First-principles data

At the r²SCAN level, HfTi3Si3Ge [Pm] shows a density of states within about 0.2 eV of the Fermi level of 0.267 states/eV per atom. At the r²SCAN level, Li2CdSnGe2 [R3m] shows a density of states within about 0.2 eV of the Fermi level of 0.134 states/eV per atom. According to GGA-PBE, La2FeVO6 [P4/mmm] has a density of states within about 0.2 eV of the Fermi level of 0.451 states/eV per atom, a spin polarisation near the Fermi level of 8.76 % and a largest spin moment on one atom of 2.380 μB. According to LAK, B1 ZrN has a density of states within about 0.2 eV of the Fermi level of 0.334 states/eV per atom, a mean Fermi velocity of 10.22 10⁵ m/s, a shear modulus (Hill average) of 152.3 GPa, a Young's modulus (Hill average) of 380.0 GPa, an elastic constant C11 of 527.3 GPa and an elastic constant C12 of 112.5 GPa. In experiments on it, the shear modulus is 157 GPa (cubic rocksalt), the Young's modulus is 500 GPa (cubic), the C11 is 471 GPa (295 K, neutron scattering) and the C12 is 88 GPa (rock salt). According to PBE+D3(BJ), 3R-NbS2 has a density of states within about 0.2 eV of the Fermi level of 0.861 states/eV per atom and a mean Fermi velocity of 2.488 10⁵ m/s. According to GGA-PBE, GeSiCSn [R3m] has a density of states within about 0.2 eV of the Fermi level of 0.194 states/eV per atom. At the LDA level, a sheet of MoSTe (on the lattice of HfSTe) (remark: doubtful) shows a density of states within about 0.2 eV of the Fermi level of 0.596 states/eV per atom. According to GGA-PBE, Ti2TaCu3 [P3m1] has a density of states within about 0.2 eV of the Fermi level of 1.066 states/eV per atom. At the AM05 level, CoNiB [Ima2] shows a density of states within about 0.2 eV of the Fermi level of 1.057 states/eV per atom, a spin polarisation near the Fermi level of -26.70 % and a largest spin moment on one atom of 0.267 μB. At the r²SCAN level, Ga2AlPSb2 [P3m1] shows a density of states within about 0.2 eV of the Fermi level of 0.029 states/eV per atom. According to GGA-PBEsol, HfVSi4 [Amm2] has a density of states within about 0.2 eV of the Fermi level of 0.607 states/eV per atom. According to GGA-PBEsol, Ga2S2Te [I4/mmm] has a density of states within about 0.2 eV of the Fermi level of 0.642 states/eV per atom. At the GFN1-xTB (tight binding) level, Ge2Si [I4/mmm] (remark: doubtful: it relaxed to a cell whose proportions differ from the given one's by over 8%) shows a density of states within about 0.2 eV of the Fermi level of 0.442 states/eV per atom, a mean Fermi velocity of 9.320 10⁵ m/s and an energy relative to the C2/m structure of 510.1 meV/atom. At the GGA-PBEsol level, HfCu [Pm-3m] shows a density of states within about 0.2 eV of the Fermi level of 1.459 states/eV per atom, a mean Fermi velocity of 2.597 10⁵ m/s, a shear modulus (Hill average) of 28.94 GPa, a Young's modulus (Hill average) of 81.30 GPa, an elastic constant C11 of 159.7 GPa and an elastic constant C12 of 133.4 GPa. At the optB88-vdW level, rutile-type IrO2 shows a density of states within about 0.2 eV of the Fermi level of 0.515 states/eV per atom. At the GGA-PBEsol level, RhCu [P63/mmc] (cell parameters taken from CoCu) (remark: doubtful) shows a density of states within about 0.2 eV of the Fermi level of 1.217 states/eV per atom.